As measured, K2WO4 (C2/m) has a volume of 18.36 Å³/atom (diffraction). According to revTPSS, K₂WO₄ (C2/m) has a V/N of 19 A^3/atom.
Experimentally, SrMgF4 (P21) has a volume of 13.20 Å³/atom (150 K, diffraction). According to PBE0, SrMgF4 (P21) has a V/N of 13 A^3/atom.
When NaInTe2 (I4/mcm) is measured, the volume is 31.53 Å³/atom (diffraction). According to SCAN, NaInTe2 (I4/mcm) has a V/N of 31 A^3/atom.
Experimentally, Li2Se (Fm-3m) has a volume of 18.05 Å³/atom (diffraction). According to PBE+D3, antifluorite Li₂Se has a V/N of 17 A^3/atom.
In experiments on Rb3Ta2AsS11 (Cc), the volume is 25.67 Å³/atom (100 K, diffraction). At the revPBE+D3 level, Rb₃Ta₂AsS₁₁ (Cc) shows a V/N of 25 A^3/atom.
Measurements on Cs2HfF6 (P-3m1) find a volume of 19.65 Å³/atom (diffraction). At the r²SCAN0 level, Cs₂HfF₆ (P3̄m1) shows a V/N of 19 A^3/atom.
According to LAK, PdCrO₂ (R3̄m) has a V/N of 12 A^3/atom.
According to revPBE+D3, Pb3BiV3O12 (Cc) has a V/N of 17 A^3/atom.
Experimentally, Ba2YInSe5 (Cmc21) has a volume of 29.37 Å³/atom (153 K, diffraction). At the HSEsol level, Ba₂YInSe₅ (Cmc2₁) shows a V/N of 29 A^3/atom.
In the lab, TiAg (P4/mmm) shows a volume of 17.17 Å³/atom (diffraction). At the AM05 level, gamma-CuTi-type TiAg shows a V/N of 17 A^3/atom.
In experiments on DyVO4 (I41/amd), the volume is 13.34 Å³/atom (diffraction). At the r²SCAN+rVV10 level, zircon-type DyVO₄ shows a V/N of 13 A^3/atom.
Experiment gives AgTe (Pnma) a volume of 25.74 Å³/atom (diffraction). According to r²SCAN+rVV10, empressite (AgTe) has a V/N of 26 A^3/atom.